Q: What does r²SCAN give for Nb₃Tc₄Al₂ [I4/mmm]?
A: The cell volume per atom is 15.4 Å3/atom.

Q: What does r²SCAN give for Mg₂RuIrO₆ [R3]?
A: The cell volume per atom is 10.4 Å3/atom.

Q: What does r²SCAN give for anatase-type SnO2 [I41/amd]?
A: The cell volume per atom is 13.6 Å3/atom.
Experimentally, SnO2 (P42/mnm) has a volume of 11.92 Å³/atom (diffraction).

Task: estimate the r²SCAN result for CsKrF₃ [Cmmm].
Answer: cell volume per atom 22.3 Å3/atom

Task: estimate the r²SCAN+rVV10 result for La₇Te₈ [Cmcm].
Answer: cell volume per atom 34.9 Å3/atom

Q: What does r²SCAN+U give for Zn₂Ni₃O₈ [C2/m]?
A: The cell volume per atom is 9.7 Å3/atom.

Q: What does r²SCAN give for Li₅Zn₂Ni₃In₅O₁₅ [Cmcm]?
A: The cell volume per atom is 10.4 Å3/atom.

Task: estimate the HSE06+D3 result for RbCuCdTe2 [Pnma].
Answer: cell volume per atom 27.9 Å3/atom

Task: estimate the r²SCAN result for LuYN₂ [R-3m].
Answer: cell volume per atom 14.0 Å3/atom

Q: What does r²SCAN+rVV10 give for Rb₃AsTe₃ [C2/c]?
A: The cell volume per atom is 40.0 Å3/atom.

Task: estimate the HSE result for Ga₃Al₅O₁₂ [Pm].
Answer: cell volume per atom 9.7 Å3/atom

Q: What does r²SCAN give for Ba₂La₂MgTi₃O₁₂ [R-3]?
A: The cell volume per atom is 12.5 Å3/atom.

Q: What does r²SCAN give for RbY₂BiAl₂Ti₂O₁₂ [Cm]?
A: The cell volume per atom is 11.3 Å3/atom.

Task: estimate the vdW-DF-cx result for Re₂SeS₃ [Imm2].
Answer: cell volume per atom 17.9 Å3/atom

Q: What does r²SCAN give for ScMnFeAl [F-43m]?
A: The cell volume per atom is 14.8 Å3/atom.

Q: What does r²SCAN give for GdWN3 [Pna21]?
A: The cell volume per atom is 12.2 Å3/atom.

Task: estimate the r²SCAN+rVV10 result for LaCuPO [P4/nmm].
Answer: cell volume per atom 16.8 Å3/atom

Task: estimate the r²SCAN result for ZnAlON [R3m].
Answer: cell volume per atom 10.9 Å3/atom

Task: estimate the HSE result for Ta2O5 [Pmmn].
Answer: cell volume per atom 13.8 Å3/atom
In the lab, Ta2O5 (Pmmm) shows a volume of 12.73 Å³/atom (diffraction).

Task: estimate the r²SCAN result for Sc4Tc2AlSi [P4/mmm].
Answer: cell volume per atom 17.4 Å3/atom

Task: estimate the HSE result for CsCuZnTe₂ [I-4m2].
Answer: cell volume per atom 30.6 Å3/atom

Q: What does HSE06+D3 give for Cu₃SbTe₂Br₂ [Pmma]?
A: The cell volume per atom is 25.1 Å3/atom.

Q: What does r²SCAN give for BaLaScZrO6 [C2/m]?
A: The cell volume per atom is 14.0 Å3/atom.

Task: estimate the r²SCAN+rVV10 result for Sm3Ni6Sb5 [P63/m].
Answer: cell volume per atom 19.6 Å3/atom